At the PET-OMat-S+D3(BJ) (machine-learned potential) level, alpha-zinc phosphide (space group P42/nmc) (+1.2% uniaxial strain along [001]) shows a strain energy of 0.579 meV per atom and a uniaxial stress (tension positive) of 0.863 GPa.

According to r2SCAN+rVV10, gold trichloride (space group P21/c) (+2.25% biaxial strain in the (001) plane) has a median of the optical transition energies of 4.544 eV, a strain energy of 0.958 meV per atom and an average in-plane stress (tensile positive) of 0.297 GPa.

At the TASK level, CsRbO2 (space group C2) (C2 order with 62% unlike pairs) (remark: doubtful) shows an effective mass of electrons of 1.15 m_e.

At the M06-HF level, the barium copper selenide BaCu2Se2 (space group Pnma) (+2.4% biaxial strain in the (001) plane, other dimensions held) shows a theoretical minimum direct band gap of 6.969 eV. As measured, BaCu2Se2 (Pnma) has an optical gap of 1.8 eV (roughly, at room temperature, by optical transmission and diffuse reflectance, on a polycrystal).

At the SevenNet-0 (machine-learned potential) level, the chromium telluride Cr3Te4 (space group R-3) (remark: without LO-TO splitting) shows an ω_max(Γ) of 242 cm^-1.

At the r2SCAN meta-GGA level, GeHfO4 (space group Amm2) shows a heat of formation of -2.66 eV/atom.

According to r2SCAN+rVV10, Sn3V2S6Se4 (space group P3m1) has a heat of formation of -0.65 eV/atom.

According to PBEsol+D3(BJ), C34H16 (space group P21/c) (-2.25% biaxial strain in the (001) plane, other dimensions held) has a theoretical minimum direct band gap of 1.495 eV.

At the DFT (PBEsol) level, GaZn3Ir2Fe4Ru2Ti4 (space group Fmm2) (at 6 GPa) shows a volume per atom of 12.7 Å3/atom.

According to DFT (PBEsol), NaZnF3 (space group R3c) has a ρ of 4.006 g/cc, a mean nearest-neighbour (NN) spacing of 2.060 Å, a unit-cell edge length a of 5.489 Å, a length of lattice vector c of 13.86 Å and an average distance from the Zn site to its 6 nearest neighbors of 2.035 Å.

According to HSE06 hybrid DFT, Y2Pt3PdGa2 intermetallic (space group P3m1) has a volume per atom of 18.7 Å3/atom.

According to DFT (PBEsol), TiCs2ClBr5 (space group I4mm) (remark: doubtful) has a harmonic average of the effective mass of holes over crystal directions of 1.155 m_e.

At the rev-vdW-DF2 level, the titanium niobium sulfide TiNbS (space group P4/nmm) shows a heat of formation of -1.01 eV/atom.

According to r2SCAN meta-GGA, LaScAl4 intermetallic (space group Pmma) has a heat of formation of -0.50 eV/atom.

At the DFT (PBEsol) level, CaBaGeS4 (space group P21/m) shows a strong-absorption onset (α = 10 μm⁻¹) of 3.426 eV, a reflectance R at λ = 589 nm of 20.74 %, a RI at 589 nm of 2.672, an extinction coefficient at 589 nm of 0.000, a RI at 193 nm of 2.341 and an extinction coefficient at 193 nm of 2.263.

According to DFT (PBEsol), ScPtAuCu (space group Pmmm) has a volume per atom of 15.6 Å3/atom.